r2SCAN+U predicts that InCrF6 (indium chromium fluoride) (Imma) has a volume per atom of 19 Å3/atom.
a Pourbaix diagram (r2SCAN+rVV10, with tabulated energies of ions and oxides) predicts that Bi2Th3O7Se2 (P4/nmm) has a highest atomic fraction in aqueous or gaseous species (excluding O and H atoms) at pH 7 over the potential range −0.7 to 0.7 V of 29 %, a Pilling–Bedworth ratio for the O-containing solids formed at the material's least stable point from −0.7 to 0.7 V at pH 7 of 0.5 and a highest energy above the Pourbaix hull at pH 7 for potentials from −0.7 to 0.7 V of 0.36 eV atom⁻¹.
r2SCAN+rVV10 gives cadmium indium selenide (CdIn2Se4) (P-42m) a volume per atom of 29 Å3/atom.
r2SCAN+rVV10 predicts that 1T-VSeS has a ρ_calc of 4.70 g/cm^3, a signed distance to the hull of all other phases (positive above) of 38 meV atom⁻¹ and an E_coh of 4.52 eV atom⁻¹.
r²SCAN gives LaMn2SiP (I4mm) a ρ_calc of 5.70 g/cm^3, an E_coh of 4.51 eV atom⁻¹ and a density of states at the Fermi level of 0.418 per eV per atom.
r2SCAN+rVV10 gives KOH·H2O (Cm) a net magnetization of 0.0 Bohr magnetons per atom.
r2SCANh predicts that CaLu2O4 (calcium lutetium oxide) (P2/m) has a net magnetization of 0.0 Bohr magnetons per atom.
GGA-PBE predicts that Ti2VBN2 (Cmcm) (no spin) has a ΔEf of -1.4 eV atom⁻¹.
r2SCAN+U+rVV10 gives CrTi3O6 (chromium titanium oxide) (Ia-3) a ΔEf of -3.0 eV atom⁻¹.
r2SCAN+U predicts that MnFeVO6 (manganese iron vanadium oxide) (P21) has a ρ_calc of 4.85 g/cm^3 and a signed distance to the hull of all other phases (positive above) of 59 meV atom⁻¹.
r2SCAN+rVV10 gives Rb3CuS2 (rubidium copper sulfide) (R-3c) a ρ_calc of 3.17 g/cm^3, a signed distance to the hull of all other phases (positive above) of -21 meV atom⁻¹ and an E_coh of 3.19 eV atom⁻¹.
r²SCAN gives Na2FeIO6 (P21/c) a ρ_calc of 4.94 g/cm^3, a signed distance to the hull of all other phases (positive above) of 12 meV atom⁻¹ and an E_coh of 3.73 eV atom⁻¹.
r²SCAN gives Bi3O4Cl (P4/mmm) a volume per atom of 18 Å3/atom. When Bi3O4Cl (C2/c) is measured, the volume is 18.66 Å³/atom (293 K, diffraction).
r²SCAN gives ilmenite LN a ρ_calc of 4.41 g/cm^3, a signed distance to the hull of all other phases (positive above) of 31 meV atom⁻¹ and an E_coh of 6.07 eV atom⁻¹. When LiNbO3 (trigonal, R3c) is measured, the density is 4.64 g/cm³ (X-ray density).
r²SCAN gives chalcopyrite manganese silicon phosphide a highest magnetic moment on any atom of 3.94 μ_B, a magnetization of 0.00 T and a magnetic energy difference ΔE = E_other − EFM (lowest-energy other order) of -199 meV per magnetic atom.
r²SCAN gives LiWO2 (lithium tungsten oxide) (F-43m) a net magnetization of 0.0 Bohr magnetons per atom.
a learned potential, which relaxed it where DFT didn't gives YFe3O6 (yttrium iron oxide) (R3) a MLIP-optimized volume of 10.82 Å3/atom, a formation energy from geometry optimization with a machine learning interatomic potential alone of -2.270 eV atom⁻¹ and an energy above hull after MLIP-only relaxation of 65 meV atom⁻¹.
r2SCAN+D4 gives orthorhombic mercury(II) oxide a ΔEf of -0.4 eV atom⁻¹. As measured, it has a formation enthalpy of -21.6 kcal/mol (291 K).
r2SCAN+rVV10 predicts that RbI2Br (P213) has a bulk modulus B0 of 11 GPa.
r²SCAN gives Y2TiB4N (P63/mmc) a volume per atom of 11 Å3/atom.
r²SCAN gives Mn3CN (C2/m) a ΔEf of -0.3 eV atom⁻¹.
the learned potential PET-MAD, at its own relaxed structure and not DFT's gives LiRhBi4 (I422) a MLIP-relaxed volume of 23.87 Å3/atom, an E_f (MLIP energies, MLIP-relaxed geometries) of -0.116 eV atom⁻¹ and an energy relative to competing phases from a machine-learning potential at its own optimized geometries of 150 meV atom⁻¹.
r²SCAN gives NbCoGe (niobium cobalt germanide) (P63mc) (spin-unpolarized) a modulus of rigidity (G) of 98 GPa and a tensile modulus of 248 GPa.
HSE predicts that CsRb2YBr6 (cesium rubidium yttrium bromide) (P21) has a calculated E_gap of 5.8 eV.
r²SCAN gives NbFe4Al8 (I4/mmm) a volume per atom of 14 Å3/atom.
r2SCAN+rVV10 predicts that CsMoI4 (R3m) has a volume per atom of 42 Å3/atom.
GGA-PBE predicts that the Tm-Au compound TmAu3 (Pmmn) has a bulk modulus B0 of 111 GPa.
HSEsol gives Cs2AgIBr2 (Pnma) a calculated lowest direct bandgap of 3.66 eV, a ρ_calc of 4.53 g/cm^3 and a signed distance to the hull of all other phases (positive above) of 26 meV atom⁻¹. Experiment gives it a band gap of 3.53 eV (powder, UV-vis absorption).
GGA-PBE predicts that CsCaLaTe3 (cesium calcium lanthanum telluride) (Cmcm) has a ρ_calc of 4.25 g/cm^3, a signed distance to the hull of all other phases (positive above) of 134 meV atom⁻¹ and an E_coh of 3.77 eV atom⁻¹.
HSE06 under pressure (with r2SCAN+rVV10's cells and pressures) gives Cs2KP7 (cesium potassium phosphide) (Cm) a HSE06 volume deformation potential of the minimum direct band gap of 1.24 eV.
r²SCAN predicts that UCo2P2 (uranium cobalt phosphide) (P4/nmm) has a volume per atom of 14 Å3/atom.
GGA-PBE gives nickel tantalate (NiTa2O6) (Immm) a net magnetization of 0.0 Bohr magnetons per atom.